{"compound": "La4InTe3", "space_group": "#221", "method": "r²SCAN+rVV10", "bulk modulus [GPa]": 56}
{"compound": "PtSO4", "space_group": "#84", "method": "DFT (r2SCAN)", "bulk modulus [GPa]": 37}
{"compound": "ordered MgTe0.25Se0.75", "space_group": "#221", "method": "r²SCAN+rVV10", "bulk modulus [GPa]": 63}
{"compound": "MgV2O4(OH)2", "space_group": "Pnma", "method": "DFT (r2SCAN)", "bulk modulus [GPa]": 99}
{"compound": "CoSb3", "space_group": "Pnnm", "observed": "CoSb3 (skutterudite, Im-3): bulk modulus 93 GPa", "method": "DFT (r2SCAN)", "bulk modulus [GPa]": 69}
{"compound": "Ca3InO", "space_group": "Pm-3m", "method": "DFT (r2SCAN)", "bulk modulus [GPa]": 54}
{"compound": "CoIr2", "space_group": "#194", "method": "DFT (r2SCAN)", "bulk modulus [GPa]": 314}
{"compound": "Na2Mg2OS2", "space_group": "#139", "method": "r²SCAN+rVV10", "bulk modulus [GPa]": 63}
{"compound": "TaNi12Ge3", "space_group": "#123", "method": "DFT (PBEsol)", "bulk modulus [GPa]": 224}
{"compound": "PaNi", "space_group": "#63", "method": "DFT (r2SCAN)", "bulk modulus [GPa]": 120}
{"compound": "HfTiC", "space_group": "#216", "method": "DFT (r2SCAN)", "bulk modulus [GPa]": 146}
{"compound": "Si3As2O9", "space_group": "I-43m", "method": "DFT (r2SCAN)", "bulk modulus [GPa]": 114}
{"compound": "CsHf3N4", "space_group": "P-6m2", "method": "DFT (r2SCAN)", "bulk modulus [GPa]": 160}
{"compound": "TiB2", "space_group": "#141", "observed": "TiB2 (P6/mmm): bulk modulus 260 GPa (powder, high-pressure X-ray diffraction)", "method": "DFT (r2SCAN)", "bulk modulus [GPa]": 267}
{"compound": "Ni4FeO5", "space_group": "#87", "method": "DFT (r2SCAN)", "bulk modulus [GPa]": 210}
{"compound": "La15TcO15Se4S8F", "space_group": "#6", "method": "DFT (r2SCAN)", "bulk modulus [GPa]": 80}